DFT results

Calculations on NbWS4 (space group P-6m2) (+3% biaxial strain in the (0001) plane) with GFN1-xTB (tight binding) (remark: without LO-TO splitting) yield a maximum zone-center phonon frequency (no LO-TO splitting) of 413 1/cm.

With PET-OMat-S (machine-learned potential), we obtain for ordered Ge0.375Si0.625 (space group Cm, #8) (remark: without LO-TO splitting) a maximum zone-center phonon frequency (no LO-TO splitting) of 479 1/cm.

With GFN1-xTB (tight binding), we obtain for Ge5Si3 (space group P3m1) (-2.4% uniaxial strain along [11-20], other dimensions held) (remark: without LO-TO splitting) a maximum zone-center phonon frequency (no LO-TO splitting) of 454 1/cm.

Calculations on Hf3NbFe8 (space group P3m1, #156) with PET-OMat-S (machine-learned potential) (remark: without LO-TO splitting) yield a maximum zone-center phonon frequency (no LO-TO splitting) of 326 1/cm.

Calculations on CsCl-type ruthenium monosilicide with SCAN (remark: without LO-TO splitting) yield a maximum zone-center phonon frequency (no LO-TO splitting) of 238 1/cm.

Calculations on FeAl (space group Pm-3m) with LDA (remark: without LO-TO splitting) yield a maximum zone-center phonon frequency (no LO-TO splitting) of 368 1/cm.

With GGA-PBE, we obtain for ordered Cd0.5Zn0.5Te (space group R3m, #160) ((0001) in-plane biaxial strain of +2%) (remark: without LO-TO splitting) a maximum zone-center phonon frequency (no LO-TO splitting) of 163 1/cm.

With MACE-MPA-0 (machine-learned potential), we obtain for Fe2Pt3Ni3 (space group P4mm) (remark: without LO-TO splitting) a maximum zone-center phonon frequency (no LO-TO splitting) of 241 1/cm.

Calculations on InBN2 (space group P-4m2) with LDA (remark: without LO-TO splitting) yield a maximum zone-center phonon frequency (no LO-TO splitting) of 897 1/cm.

Calculations on niobium arsenide (space group I41md, #109) (+3% axial strain along [100] at fixed cross-section) with GGA-PBE (remark: without LO-TO splitting) yield a maximum zone-center phonon frequency (no LO-TO splitting) of 248 1/cm. Experiment gives unstrained NbAs (non-centrosymmetric body-centred tetragonal (NbAs type), I41md) a highest zone-centre phonon of 268.2 cm⁻¹ (single crystal, 300 K, polarized micro-Raman).

With r²SCAN, we obtain for C15 yttrium dialuminide (remark: without LO-TO splitting) a maximum zone-center phonon frequency (no LO-TO splitting) of 392 1/cm.

Calculations on In2GaPAs2 (space group Imm2) with MACE-MPA-0 (machine-learned potential) (remark: without LO-TO splitting) yield a maximum zone-center phonon frequency (no LO-TO splitting) of 307 1/cm.

Calculations on Mg2OsH6 (space group Fm-3m, #225) with SevenNet-0 (machine-learned potential) (remark: without LO-TO splitting) yield a maximum zone-center phonon frequency (no LO-TO splitting) of 2499 1/cm.

With MACE-MPA-0 (machine-learned potential), we obtain for KCeCo2O6 (space group P4/mmm, #123) (remark: without LO-TO splitting) a maximum zone-center phonon frequency (no LO-TO splitting) of 544 1/cm.

Calculations on SrPbZr2O6 (space group I-42m, #121) ((001) in-plane biaxial strain of -3%) with GGA-PBEsol (remark: without LO-TO splitting) yield a maximum zone-center phonon frequency (no LO-TO splitting) of 817 1/cm.

With PET-OMat-S (machine-learned potential), we obtain for Zn2CdHgTe4 (space group P-42m) (remark: without LO-TO splitting) a maximum zone-center phonon frequency (no LO-TO splitting) of 161 1/cm.

Calculations on Ga2SiTe (space group P3m1, #156) with LDA (remark: without LO-TO splitting) yield a maximum zone-center phonon frequency (no LO-TO splitting) of 384 1/cm.

Calculations on Na2NiO2 (space group I4/mmm, #139) with GGA-PBEsol (remark: not the ground state; without LO-TO splitting) yield a maximum zone-center phonon frequency (no LO-TO splitting) of 810 1/cm.

With GGA-PBE, we obtain for YSc2In2N5 (space group Immm, #71) ((001) in-plane biaxial strain of +1.6%) (remark: without LO-TO splitting) a maximum zone-center phonon frequency (no LO-TO splitting) of 562 1/cm.

With LDA, we obtain for rock-salt ScN (space group Fm-3m) (-1.5% biaxial strain in the (001) plane) (remark: without LO-TO splitting) a maximum zone-center phonon frequency (no LO-TO splitting) of 366 1/cm. In the lab, ScN (Fm-3m) shows a highest zone-centre phonon of 340.7 cm⁻¹ (film, spectroscopic ellipsometry).

With PET-MAD-S 1.6+D3(BJ) (machine-learned potential), we obtain for aluminum antimonide ((001) biaxial strain, ε∥ = -3.6%, ε⊥ = 0) (remark: without LO-TO splitting) a maximum zone-center phonon frequency (no LO-TO splitting) of 340 1/cm. In the lab, unstrained AlSb (F-43m) shows a highest zone-centre phonon of 319 cm⁻¹ (infrared reststrahlen reflectivity).

With GGA-PBE, we obtain for Mg2ZrTiS6 (space group R3, #146) ([11-20] axis strained uniaxially by -3%) (remark: without LO-TO splitting) a maximum zone-center phonon frequency (no LO-TO splitting) of 352 1/cm.

With MACE-MPA-0 (machine-learned potential), we obtain for PZT 50/50 (space group Pmm2, #25) (initialized in orthorhombic Pmm2) (remark: without LO-TO splitting) a maximum zone-center phonon frequency (no LO-TO splitting) of 739 1/cm.

Calculations on ordered GaP0.5Sb0.5 (space group P-4m2, #115) ((001) biaxial strain, ε∥ = +3%, ε⊥ = 0) with GGA-PBEsol (remark: without LO-TO splitting) yield a maximum zone-center phonon frequency (no LO-TO splitting) of 299 1/cm.